{"formula": "Ga4PAsSb2", "sg": "Pmm2", "xc": "SevenNet-l3i5 (machine-learned potential)", "atomic volume [Å^3/atom]": 25.5}
{"formula": "CaAg2In", "sg": "P4/mmm", "xc": "MS2", "atomic volume [Å^3/atom]": 21.8}
{"formula": "Ru2Ni2GeSi", "sg": "P4mm", "xc": "DFT-PBEsol", "atomic volume [Å^3/atom]": 12.4}
{"formula": "ordered Ge0.5Si0.5C", "sg": "P-4m2", "case": "pressure: 10 GPa", "xc": "GFN1-xTB (tight binding)", "atomic volume [Å^3/atom]": 11.2}
{"formula": "MgHf2C", "sg": "R-3m", "xc": "DFT-PBEsol", "atomic volume [Å^3/atom]": 17.6}
{"formula": "Hg4SSeTe2", "sg": "I-42m", "case": "uniaxial [110] strain of -2.4%", "xc": "BEEF-vdW", "atomic volume [Å^3/atom]": 33.7}
{"formula": "Bi2O2Se (bismuth oxyselenide)", "sg": "I4/mmm", "case": "(110)-plane biaxial strain: -3%", "xc": "DFT-r2SCAN", "atomic volume [Å^3/atom]": 17.9, "experiment": "unstrained Bi2O2Se (I4/mmm): volume = 18.49 Å³/atom (diffraction)"}
{"formula": "Na2YAuI5Br", "sg": "P1", "xc": "DFT-PBEsol", "atomic volume [Å^3/atom]": 36.2}